First-principles data

Ag2F (silver subfluoride) (P-3m1)
functional: PET-MAD-S 1.6 (machine-learned potential)
volume: 14.8 Å³ per atom
lab value: volume 14.56 Å³/atom (diffraction)

CuFeCl4 (C2/m), sheet, 1 layer
functional: rev-vdW-DF2
work function: 6.38 eV

Sn2GeS3Se3 (P31m)
functional: r2SCAN+D3(BJ)-ATM
remark: doubtful
hole mass (harmonic mean over directions): 0.623 m_e

VFeCoAl(110) slab (F-43m), film 7.9 angstroms in thickness
functional: PBE+rVV10L
density of states within about 0.2 eV of the Fermi level: 0.786 states/eV per atom
largest spin moment on one atom: 0.032 μB

In2NAs(100) slab (Pmn21), film 3.9 angstroms in thickness
functional: r²SCAN
mean distance to the nearest neighbour: 2.185 Å
distance between the film's outermost nuclei: 3.185 Å
shortest distance between two atoms: 2.052 Å

ordered ScSbSe2Te0.5S0.5, nanosheet
functional: PBEsol
remark: doubtful
ionization energy: 4.81 eV

ordered Ge0.5Si0.5O2 (Pmn21)
functional: PBEsol
mean electronic relative permittivity: 3.879
long-wavelength refractive index (mean over directions): 1.970

NbP2 (niobium diphosphide) (C2/m), (100) surface, film 3.9 angstroms in thickness
functional: PBEsol
surface energy: 2.32 J/m²

YInN2 (P4/mmm)
functional: PBEsol
formation energy: -0.80 eV per atom

ZrWCO (R3m), substitutional Hf on the Zr site, 1 out of 7
functional: PBEsol
lattice constant a: 3.130 Å
lattice constant c: 16.46 Å
mean distance from the doped site to its 6 nearest neighbours: 2.197 Å
change in volume per atom: -0.058 %

GeSb2Te4 (GST124) (R-3m)
functional: PBEsol
volume: 28.8 Å³ per atom

NbAsP (C2/m)
functional: PBEsol
density of states within about 0.4 eV of the Fermi level: 0.172 states/eV per atom

CdHgBe3Se5 (Imm2), neutral Se vacancy (site 5 of 5), 50-atom cell, from the pure elements
functional: PBEsol+D3
remark: doubtful: it includes the strain energy of another functional's geometry
formation energy: 2.35 eV

δ′-niobium nitride(11-20) slab, film 9.0 angstroms in thickness
functional: vdW-DF-cx
remark: doubtful: it includes the strain energy of another functional's geometry
surface energy: 3.20 J/m²

Al6VGaO12 (R3)
functional: SCAN
remark: doubtful: it includes the strain energy of another functional's geometry
formation energy: -3.14 eV per atom

FeCo3PdNi3 (P-4m2)
functional: PBEsol
computed band gap: 0.00 eV

GaSb (gallium antimonide), (110) surface, film 11.0 angstroms in thickness
functional: PW91
ionization energy: 4.42 eV
lab value: ionisation energy 4.76 eV (single crystal, (110) face, photoelectric threshold)

fluorite-type CoSi2 (Fm-3m), (111) surface, 12.3 Å film
functional: AM05
density of states within about 0.2 eV of the Fermi level: 0.523 states/eV per atom

In2GaN3 (P3m1), substitutional Sn on the In site (site 4 of 4), 1 out of 12
functional: LDA
remark: doubtful: it includes the strain energy of another functional's geometry
substitution energy: 0.21 eV

FeB-type hafnium monosilicide(100) slab, film 3.5 angstroms in thickness
functional: rVV10
density of states within about 0.2 eV of the Fermi level: 0.887 states/eV per atom

ZnGeTe3 (Pm)
functional: PBEsol
formation energy: -0.05 eV per atom

beta-silicon nitride(0001) slab, film 7.3 angstroms in thickness
functional: LDA
ionization energy: 6.20 eV

YLuAl2O6 (R32)
functional: r²SCAN
electron effective mass: 1.20 electron masses

GeC3O8 (C2), substitutional Sb on the C site (site 2 of 2), 1 out of 6
functional: PBEsol
lattice constant a: 6.475 Å
lattice constant b: 6.201 Å
lattice constant c: 6.403 Å
mean distance from the doped site to its 4 nearest neighbours: 2.026 Å
change in volume per atom: 20.60 %

SnGe2O6 (C2)
functional: MACE-MPA-0 (machine-learned potential)
volume: 15.7 Å³ per atom

CaPbTe2(11-20) slab (R-3m), film 4.5 angstroms in thickness
functional: PBE0@PBE
computed band gap: 3.51 eV

ZnTe (P6422), (10-10) surface, 13.5 Å film
functional: PBE
computed band gap: 0.87 eV
lab value: bulk ZnTe (F-43m): band gap 2.26 eV

Ga2TeSe, sheet
functional: MS2
remark: doubtful
electron affinity: 4.06 eV

CdHgZnSe3(11-20) slab (P3m1), film 6.3 angstroms in thickness
functional: HSE06
electron affinity: 3.93 eV

t-zirconia, substitutional N on the O site, 1 out of 16
functional: LDA
net spin moment of the cell: 1 μB
largest spin moment on one atom: 0.671 μB

LiFeN(11-20) slab (P63mc), film 7.3 angstroms in thickness
functional: PET-OMat-S (machine-learned potential)
surface energy: 1.32 J/m²

Zr (zirconium), thin (10-10)-oriented layer, t ≈ 11 Å, outermost Zr atoms replaced with Ti
functional: PBE
work function: 3.35 eV